r2SCAN predicts that a neutral Sc vacancy in Y2ScAlO6 (space group R-3) (supercell size: 40 atoms, reference: pure elements) has a ΔEf of 13.78 eV.
r2SCAN predicts that SnSi3Ge2C2 (space group Cm) has a ΔHf of 0.43 eV per atom.
PBE gives a (110) thin film of FeAl (with a thickness of about 8 Å) a DOS within ~0.2 eV of EF of 0.944 states/eV per atom, a DOS spin polarization near EF of -55.81 % and a maximum local spin moment of 2.113 μ_B.
PBEsol gives the W2Ag (001) surface (space group Fmmm) (20.8 Å thick) a vacuum work function of 5.77 eV.
PET-MAD-S 1.6 (machine-learned potential) predicts that Ta2NbN3 (space group P3) has a stiffness matrix element C44 of 185.1 GPa and a ν (Hill average) of 0.238.
PBEsol predicts that Ge5Si3 (space group Cm) has a calculated largest eigenvalue gap in the neighborhood of the Fermi level of 0.448 eV and a calculated energy separation between the highest filled and lowest empty states of 0.448 eV.
r2SCAN predicts that the (001) surface of In (space group I4/mmm) (6.7 Å film) has a nearest-neighbor distance averaged over all atoms of 3.288 angstrom, a z_max − z_min of the slab's atomic positions of 4.494 angstrom and a minimum nearest-neighbour distance of 3.288 angstrom.
PBE0@PBE predicts that the BN (110) surface (space group F-43m) (5.1 Å thick) has a calculated minimum direct energy gap of 5.690 eV. In the lab, BN (hexagonal (h-BN), P63/mmc) shows a smallest direct gap of 6.4 eV (film, 300 K, photocurrent spectroscopy).
HSE06@PBE gives a sheet of Ga2SeS (remark: doubtful) an electron affinity χ of 3.21 eV.
r2SCAN predicts that AlIn2GaAs2Sb2 (space group Pmm2) (remark: doubtful: it includes the strain energy of another functional's geometry) has a mixing energy relative to In3GaAs2Sb2 and Al3GaAs2Sb2 in the Pmm2 structure of 6.426 meV atom⁻¹.
PBE predicts that the ZnSiN2 (11-20) surface (space group P3m1) (6.2 Å thick) has an E_surf of 0.98 J/m^2.
r2SCAN predicts that C at the N position (next to 4 In and 2 Y) in YIn3N4 (space group Pm-3m) (1/16 substitution) (remark: doubtful) has a DOS within ~0.4 eV of EF of 0.148 states/eV per atom.
LDA predicts that LiMg4B3N6 (space group Im-3m) (remark: doubtful: it includes the strain energy of another functional's geometry) has a ΔHf of -0.95 eV per atom.
r2SCAN predicts that SnPtS2Se2 (space group Pm) has a calculated largest eigenvalue gap in the neighborhood of the Fermi level of 0.872 eV and a calculated energy separation between the highest filled and lowest empty states of 0.872 eV.
PBE+D4 predicts that the alpha-quartz SiO2 (0001) surface (9.1 Å thick) has a calculated minimum direct energy gap of 3.796 eV. Measurements on bulk SiO2 (P42/mnm) find an optical gap of 8.75 eV (single crystal, 290 K, optical absorption threshold).
optB88-vdW predicts that the Al2Si2O7 (001) surface (space group C2/c) (13.2 Å thick) has an electron affinity χ of 2.25 eV.
revPBE gives a (0001) film of Ga13C2 (about 12 Å thick) (remark: doubtful: so small a gap may close between the k-points) a calculated energy gap of 0.04 eV.
PBEsol gives a neutral Al-on-As antisite (next to 3 Al and 1 Ga) in GaAlAs2 (space group P3m1) (under -0.8% of biaxial strain in the (0001) plane, 36-atom cell) a calculated energy separation between the highest filled and lowest empty states of 0.000 eV.
PET-OMat-S (machine-learned potential) gives InGaAlP3 (space group P3m1) a Voigt–Reuss–Hill shear modulus of 40.18 GPa, a Hill Young's modulus EH of 101.4 GPa, a stiffness matrix element C11 of 128.6 GPa, a stiffness matrix element C12 of 42.88 GPa, a stiffness matrix element C13 of 36.96 GPa and a stiffness matrix element C33 of 147.8 GPa.
PBE+D3(BJ) gives a sheet of InGaSSe (space group R3m) (1 layer) a cleavage energy Ecl of 0.30 J/m^2.
LDA gives a (110) film of PdHg (about 11 Å thick, with In for the outermost Hg) (remark: doubtful) a DOS within ~0.2 eV of EF of 0.372 states/eV per atom.
revTPSS predicts that an atomically thin sheet of Pb8Se5S3 has an electron affinity χ of 2.96 eV.
vdW-DF-cx gives a neutral Cl vacancy in K2PdCl4 (space group P4/mmm) ((001) biaxial strain ε = +0.75%, 28-atom cell, relative to the pure elements) a ΔEf of 3.07 eV.
HSE06 predicts that Ba2SrTi3O9 (space group P-3m1) has a calculated energy gap of 3.25 eV.
HSE06@PBE predicts that an atomically thin sheet of 2H ε-GaSe (3 monolayers) has an IP of 5.65 eV. Experimentally, GaSe (P-6m2) has an ionisation energy of 5.4 eV (ultraviolet photoemission in ultrahigh vacuum).
PBE gives a (11-20) thin film of PdAu (t_film ≈ 7 Å, surface ∥ parent {110}_cubic, outermost Pd → Ni) (remark: doubtful) a DOS within ~0.2 eV of EF of 0.845 states/eV per atom.
PBE gives Bi2AlRuO6 (space group R-3) (remark: doubtful) a DOS within ~0.4 eV of EF of 0.344 states/eV per atom and a DOS spin polarization near EF of -69.59 %.
PBEsol0 predicts that Ge at the P position in BaPS3 (space group P2_1/c) (25% Ge-doped) has a calculated largest eigenvalue gap in the neighborhood of the Fermi level of 2.966 eV, a calculated energy separation between the highest filled and lowest empty states of 1.196 eV and a maximum local spin moment of 0.099 μ_B. In experiments on undoped BaPS3 (P21/c), the band gap is 4.3 eV (powder, 295 K, UV-vis diffuse reflectance).
LAK predicts that a neutral H interstitial in Co (space group Fm-3m) (27-atom cell, from the pure elements) (remark: doubtful: it includes the strain energy of another functional's geometry) has a ΔEf of 0.71 eV.
PBEsol predicts that the InGaSb2 (11-20) surface (space group P3m1) (4.5 Å thick) has an IP of 4.96 eV.
PBEsol predicts that an atomically thin sheet of MgBr2 has a mean in-plane stiffness (2D Young's modulus) of 33.49 N/m.
r2SCAN gives In3P2As (space group Imm2) an atomic volume of 26.6 Å^3/atom.